{"compound": "La3LuSe6", "space_group": "Pnnm", "system": "on the r2SCAN+rVV10 structure", "method": "HSE", "calculated energy gap [eV]": 1.03, "experiment": "band gap 1.26 eV (powder, diffuse reflectance)"}
{"compound": "Zn3P2S8", "space_group": "P-4n2", "system": "on the r2SCAN structure", "method": "evGW0", "calculated energy gap [eV]": 4.33, "experiment": "band gap 3.12 eV (optical)"}
{"compound": "Eu2ZnGe2OS6", "space_group": "P-421m", "method": "HSE", "calculated energy gap [eV]": 1.96, "experiment": "band gap 2.35 eV (powder, diffuse reflectance)"}
{"compound": "stannite ZnCu2GeSe4", "method": "BLYP", "calculated energy gap [eV]": 0.00, "experiment": "ZnCu2GeSe4 (phase not stated): band gap 1.63 eV (direct)"}
{"compound": "ilmenite-type BiNaO3", "method": "GGA-PBE", "calculated energy gap [eV]": 1.15, "experiment": "optical gap 2.6 eV (at an unstated temperature)"}
{"compound": "lanthanum orthoferrite (FeLaO3)", "system": "on the r2SCAN+U structure", "method": "LC-ωPBE", "calculated energy gap [eV]": 8.89}
{"compound": "orthorhombic cesium erbium zinc telluride CsErZnTe3", "space_group": "#63", "method": "HSE", "remark": "4f levels left out", "calculated energy gap [eV]": 2.16, "experiment": "band gap 2.12 eV (orthorhombic, approximate)"}
{"compound": "altaite (PbTe)", "method": "r2SCAN, corrected for spin-orbit coupling", "calculated energy gap [eV]": 0.15, "experiment": "band gap 0.31 eV (rock salt, 300 K)"}
{"compound": "half-Heusler NiHoSb", "system": "on the r2SCAN structure", "method": "B3LYP", "remark": "4f levels left out", "calculated energy gap [eV]": 0.90, "experiment": "band gap 0.15 eV (thermal activation gap)"}
{"compound": "orthorhombic Ag2NbS8P2", "space_group": "#62", "method": "vdW-DF3-opt2", "calculated energy gap [eV]": 1.46}
{"compound": "orthorhombic Ba5B3O9F", "space_group": "#62", "method": "r2SCANh", "calculated energy gap [eV]": 5.45, "experiment": "optical gap 5.3 eV (orthorhombic, Sr5(BO3)3F type, single crystal, 300 K, optical absorption)"}
{"compound": "antifluorite K2Te", "system": "on the r2SCAN+rVV10 structure", "method": "QSGW with the vertex", "calculated energy gap [eV]": 4.34}
{"compound": "monoclinic potassium tin sulfide K2Sn2S5", "space_group": "#15", "method": "optB88-vdW", "calculated energy gap [eV]": 1.33, "experiment": "band gap 2.36 eV (monoclinic)"}
{"compound": "CsDyZnTe3", "space_group": "Cmcm", "system": "on the r2SCAN+rVV10 structure", "method": "G₀W₀@r2SCAN", "remark": "4f levels left out", "calculated energy gap [eV]": 2.71, "experiment": "band gap 2.12 eV (approximate value)"}
{"compound": "zero-dimensional perovskite PbCs4Br6", "space_group": "#167", "system": "on the r2SCAN+rVV10 structure", "method": "B3LYP", "calculated energy gap [eV]": 5.14, "experiment": "optical gap 3.6 eV (powder, 295 K, diffuse reflectance)"}
{"compound": "NdScO3", "space_group": "Pnma", "method": "BEEF-vdW", "remark": "4f levels left out", "calculated energy gap [eV]": 4.35, "experiment": "NdScO3 (Pnma): band gap 5.52 eV (film, ellipsometry)"}
{"compound": "monoclinic zirconium selenide ZrSe3", "space_group": "#11", "system": "on the r2SCAN+rVV10 structure", "method": "LC-ωPBE", "calculated energy gap [eV]": 5.52, "experiment": "optical gap 1.25 eV (ZrSe3 type)"}
{"compound": "ZnS2", "space_group": "Pa-3", "method": "r2SCAN0", "calculated energy gap [eV]": 3.48, "experiment": "band gap 2.7 eV"}
{"compound": "rutile SnO2", "system": "on the r2SCAN structure", "method": "r2SCAN's gap plus its shift to 300 K, by r2SCAN's harmonic phonons, and in part a learned potential's expansion of a structure that it relaxed and DFT didn't", "calculated energy gap [eV]": 1.31, "experiment": "band gap 3.6 eV (300 K, optical)"}
{"compound": "tetragonal copper iron sulfide CuFeS2", "space_group": "#122", "system": "on the r2SCAN structure", "method": "HISS", "calculated energy gap [eV]": 2.05, "experiment": "band gap 0.53 eV (chalcopyrite, 298 K)"}
{"compound": "tetragonal BiOCl", "system": "on the r2SCAN+rVV10 structure", "method": "PBE0", "calculated energy gap [eV]": 4.27, "experiment": "band gap 3.22 eV"}
{"compound": "orthorhombic barium yttrium indium telluride Ba2YInTe5", "space_group": "#36", "system": "on the r2SCAN+rVV10 structure", "method": "HSE", "calculated energy gap [eV]": 1.38, "experiment": "band gap 1.36 eV (powder, diffuse reflectance)"}
{"compound": "manganosite (MnO)", "method": "revPBE", "calculated energy gap [eV]": 0.86, "experiment": "band gap 3.6 eV (manganosite)"}
{"compound": "half-Heusler SnPdHf", "method": "r2SCANh", "calculated energy gap [eV]": 0.80}